Simulation summary

[PBE] Rh2RaSi2 (I4/mmm, #139): theoretical band gap = 0.0 eV
[r²SCAN+rVV10] LiSbClF5 (P1): conduction-band effective mass = 1.02 mₑ
[BEEF-vdW, on RPBE's structures] ErNi2Si2 (I4/mmm), (103) surface: N adsorption energy (BEEF-vdW) = -0.93 eV
[r²SCAN+rVV10] Ru2KP2 (I4/mmm, #139): magnetization M = 0.0 μ_B/atom
[r²SCAN with independent particles and HSE06's gap, at 589 nm] NaVO2(OH)2 (Fdd2), gap: HSE06, wavelength: 589, thickness: 500: refractive index at 589 nm (for photon energies below the direct gap) = 1.82, Δn at 589 nm (for hν < direct Eg) = 0.137
[r2SCAN] germanium in silicon (001) strained by +1% and exposed to iodine at Δμ = −0.6 eV: γ = 0.934 J m⁻², critical Δμ for surface clearing = -1.14 eV, surface stress (mean) = -0.470 N/m, distance in Δμ to the closest phase boundary = 0.42 eV, ΔE (segregation) = -0.0255 eV
[r2SCAN] NdFeSi (P4/nmm): ρ_calc = 6.43 g/cm3, energy above the convex hull of competing phases = 65 meV per atom, N(EF) = 0.67 per eV per atom
[r²SCAN with spin-orbit coupling] LaOI (lanthanum oxide iodide) (P4/nmm, #129): r2SCAN+SOC band gap = 3.31 eV; vs lab value: band gap = 4.82 eV (powder, diffuse reflectance)
[PBE] Pb4Rh4Cs (I4/m, #87): cell volume per atom = 28 A^3/atom
[r2SCAN] CaCuN (P4/mmm): magnetization M = 0.0 μ_B/atom
[r2SCAN] GaZrSb (Cmcm, #63), (010) surface: surface energy = 0.3 J m⁻²
[LDA] AuLi2Na (Fm-3m, #225): ρ_calc = 5.89 g/cm3, N(EF) = 0.32 per eV per atom